Simulation summary

When a 2D sheet of S2 Sn1 is calculated with r2SCAN meta-GGA (remark: without LO-TO splitting), the highest optical phonon frequency at Γ is 360 1/cm.

When Li2HfMoO6 [R3] is calculated with revPBE, the cell volume per atom is 12.1 Å³ per atom.

As measured, LaCl3 (P63/m) has a formation enthalpy of -263.6 kcal/mol (298 K). We ran DFT (PBEsol) on hexagonal LaCl$_3$ and found that its formation enthalpy is -2.50 eV atom⁻¹.

We ran DFT (PBEsol) on CuGaSSe [Pmm2] and found that its Voigt–Reuss–Hill shear modulus is 32.89 GPa, its Hill-averaged Young's modulus is 86.57 GPa, its Poisson's ratio (Voigt–Reuss–Hill average) is 0.316, its isotropic aggregate V$_P$ is 4.888 km s⁻¹ and its isotropic aggregate V$_S$ is 2.536 km s⁻¹.

When Ag1 Ni1 [Cmmm] is calculated with r2SCAN+rVV10, the mean carrier speed at the Fermi energy is 3.803 10⁵ m/s and the largest local magnetic moment (spin contribution) is 0.512 Bohr magnetons.

Experiment gives Ni (Fm-3m) a volume of 10.94 Å³/atom (293 K, diffraction). We ran DFT (PBEsol) on Ni [Fm-3m] and found that its cell volume per atom is 10.4 Å³ per atom.

We ran DFT (PBE) on a 2D sheet of S4 Sn1 Zr1 (+1% uniaxial strain in its plane, at right angles to a shortest lattice vector) and found that its electron affinity χ is 6.29 eV.

We ran DFT-LDA on a 2D sheet of Bi1 Sb1 Te3 (+1.5% biaxial strain in its plane) and found that its elastic strain energy is 3.290 meV/atom and its mean normal membrane stress (tension positive) is 1.095 N/m.